{"formula": "ScNiO₃", "sg": "Pnma, no. 62", "case": "spins alternating (110) planes", "xc": "r²SCAN", "volume [Å³ per atom]": 10}
{"formula": "MnCo2Al4", "sg": "R-3m", "xc": "GGA-PBEsol", "volume [Å³ per atom]": 13}
{"formula": "C₇H₁₆F₃NO₃S", "sg": "P1̄, no. 2", "case": "at 1 GPa", "measured": "C7H16F3NO3S (P-1) at ambient pressure: volume 10.01 Å³/atom (173 K, diffraction)", "xc": "r²SCAN+D3(BJ)", "volume [Å³ per atom]": 9}
{"formula": "NbAgGe₂", "sg": "P4/nmm, no. 129", "xc": "GGA-PBEsol", "volume [Å³ per atom]": 16}
{"formula": "CaZrSeO₆", "sg": "P312, no. 149", "xc": "r²SCAN", "volume [Å³ per atom]": 13}
{"formula": "SrScAgTe₃", "sg": "P2₁/m, no. 11", "xc": "WC", "volume [Å³ per atom]": 29}
{"formula": "BeCu₂GeS₄", "sg": "I4̄, no. 82", "case": "-1.5% biaxial strain in the (001) plane", "xc": "GGA-PBEsol", "volume [Å³ per atom]": 17}
{"formula": "Sr2ZrSnO6", "sg": "C2/m", "xc": "rigid-ion Morse (force field)", "volume [Å³ per atom]": 14}
{"formula": "WRu₂Ga", "sg": "P4/mmm, no. 123", "xc": "r²SCAN", "volume [Å³ per atom]": 14}
{"formula": "PbIn₂SnO₆", "sg": "R3̄, no. 148", "case": "at 6 GPa", "xc": "GGA-PBEsol", "volume [Å³ per atom]": 15}
{"formula": "BaRuSbO₆", "sg": "P312, no. 149", "xc": "SevenNet-0 (machine-learned potential)", "volume [Å³ per atom]": 16}
{"formula": "SnGe3Pb6", "sg": "I-4m2", "case": "-3% biaxial strain in the (001) plane", "xc": "r²SCAN", "volume [Å³ per atom]": 34}